DFT results

We ran PBEsol on spinel ZnSc$_{2}$O$_{4}$ and found that its formation energy from the elements is -2.98 eV atom⁻¹.
When CuC$_{2}$N$_{3}$ (space group Cmcm, #63) (-1% biaxial strain in the (010) plane) is calculated with rVV10 (remark: doubtful: it relaxed to a cell whose proportions differ from the given one's by over 8%), the lowest ω$_{opt}$(Γ) (< 0 if imaginary) is -27.21 cm-1.
When RbRhSe$_{2}$ (space group R3m, #160) is calculated with PET-MAD-S 1.6+D3(BJ) (machine-learned potential), the formation energy from the elements is -0.87 eV atom⁻¹.
We ran optB88-vdW on wurtzite InP (space group P63mc) (-3% biaxial strain in the (10-10) plane) and found that its strain-induced change in total energy is 17.67 meV/atom and its avg. in-plane stress (+ = tension) is -3.587 GPa.
When GaAl$_{2}$N$_{3}$ (space group P$\bar{3}$m1, #164) (at 4 GPa) is calculated with PBEsol, the computed band-gap energy is 2.91 eV. In experiments on GaAl2N3 (alloy, P63mc), the band gap is 4.87 eV (film, optical transmittance and reflectance).
When Ga$_{8}$P$_{5}$Sb$_{3}$ (space group Pm, #6) is calculated with r2SCAN, the lowest ω$_{opt}$(Γ) (< 0 if imaginary) is 37.07 cm-1.
We ran PET-MAD-S 1.6 (machine-learned potential) on GaAl$_{2}$B$_{2}$N$_{5}$ (space group R3m, #160) and found that its lowest ω$_{opt}$(Γ) (< 0 if imaginary) is 120.4 cm-1.
We ran DSH+SOC on LuTaN$_{2}$O (space group Ima2, #46) (on the lattice of LaTaN2O) and found that its computed E$_{g}$^dir is 2.957 eV.
We ran r²SCAN+D3(BJ)-ATM on CaSiF6 (space group R-3) and found that its lowest ω$_{opt}$(Γ) (< 0 if imaginary) is 111.2 cm-1, its one-third of the trace of the high-frequency dielectric tensor is 1.929, its mean long-wavelength refractive index is 1.389 and its linear birefringence (e-ray index minus o-ray index) is 0.006.
We ran PBEsol on WCo$_{2}$Ni (space group P4/mmm, #123) and found that its lowest ω$_{opt}$(Γ) (< 0 if imaginary) is 137.4 cm-1.
When Y3H3I2ClBr3 (space group Cm) (on the lattice of Ac3H3I2ClBr3) is calculated with r²SCAN+D3(BJ), the lowest ω$_{opt}$(Γ) (< 0 if imaginary) is 56.21 cm-1.
We ran PET-OMat-S (machine-learned potential) on Ba$_{2}$N$_{2}$I (space group C2/c, #15) (on the lattice of Ba2N2Br) (remark: without LO-TO splitting) and found that its highest-frequency Γ mode without LO–TO splitting is 1283 cm-1.
When Zn$_{4}$OTe$_{3}$ (space group P$\bar{4}$3m, #215) is calculated with HSE06 (remark: doubtful), the computed band-gap energy is 0.58 eV.
We ran HSE06 on ZnIn2SnAs4 (space group I-42m) and found that its computed band-gap energy is 0.50 eV.
When NaTlTe$_{2}$ (space group P$\bar{4}$m2, #115) is calculated with PBEsol+D3(BJ) (remark: doubtful: the gap is so narrow that the bands may be crossed or inverted), the computed E$_{g}$^dir is 0.075 eV.
We ran PET-OMat-S (machine-learned potential) on B$_{2}$NP (space group P$\bar{4}$m2, #115) (-1% biaxial strain in the (001) plane) and found that its strain-induced change in total energy is 2.600 meV/atom and its avg. in-plane stress (+ = tension) is -4.794 GPa.
We ran r2SCAN on Cu$_{4}$AlGaS$_{6}$ (space group Cm, #8) and found that its formation energy from the elements is -0.68 eV atom⁻¹.
We ran PBEsol on ZrW$_{2}$AlC$_{2}$ (space group P6$_{3}$/mmc, #194) and found that its bulk modulus K is 237 GPa.
When cubic perovskite KTaO$_{3}$ is calculated with ωB97X, the computed band-gap energy is 8.52 eV. In the lab, it shows a band gap of 3.5 eV (n-type).
We ran HSE06 on FeRhCoSi (space group F-43m) (+1% uniaxial strain along [001]) and found that its magnetization M is 1.50 μB/atom.
When wurtzite CdTe (space group P63mc) (-0.5% uniaxial strain along [0001]) is calculated with optB88-vdW, the lowest ω$_{opt}$(Γ) (< 0 if imaginary) is 26.61 cm-1.
When ScTi$_{2}$B$_{6}$ (space group P6/mmm, #191) is calculated with r²SCAN-L, the formation energy from the elements is -0.98 eV atom⁻¹.
When Ta$_{2}$TiNb$_{3}$ (space group R$\bar{3}$m, #166) is calculated with PET-OMat-S (machine-learned potential), the formation energy from the elements is 0.14 eV atom⁻¹.
When HfNi$_{3}$ (space group Pm$\bar{3}$m, #221) is calculated with r2SCAN (remark: doubtful: the average over energy may be far from the value at the Fermi level itself, and can even change the other way), the electronic DOS in a window of about ±0.2 eV centered on the Fermi energy is 0.299 states/eV per atom.
We ran PBEsol on NiGaP (space group F-43m) (on the lattice of NiAlP) and found that its lowest ω$_{opt}$(Γ) (< 0 if imaginary) is 236.2 cm-1.
We ran PBEsol on BaMgSn$_{2}$Te$_{4}$ (space group P2/m, #10) and found that its formation energy from the elements is -0.70 eV atom⁻¹.
We ran PBEsol on Ta$_{2}$GaB (space group R3m, #160) and found that its computed band-gap energy is 0.00 eV.
We ran HSE06 on ZnAl$_{2}$ZrN$_{4}$ (space group Pm, #6) and found that its computed E$_{g}$^dir is 3.736 eV.
We ran LDA on CaInSe$_{2}$ (space group P4/mmm, #123) and found that its formation energy from the elements is -1.25 eV atom⁻¹.
When Sb$_{4}$GaNAs$_{4}$ (space group I$\bar{4}$, #82) (on the lattice of In4GaNAs4) is calculated with HSE06, the electronic DOS in a window of about ±0.2 eV centered on the Fermi energy is 0.312 states/eV per atom.
We ran PET-OMat-S (machine-learned potential) on Al2NP (space group R3m) (-1.5% biaxial strain in the (0001) plane) and found that its V/N is 14.9 A^3/atom.
We ran HSE06 on MgGeAs2 (space group Pna21) and found that its unit-cell edge length a is 7.028 Å, its unit-cell edge length b is 8.384 Å, its unit cell dimension c is 6.735 Å, its density is 4.131 g/cm³ and its ⟨d$_{NN}$⟩ is 2.470 Å.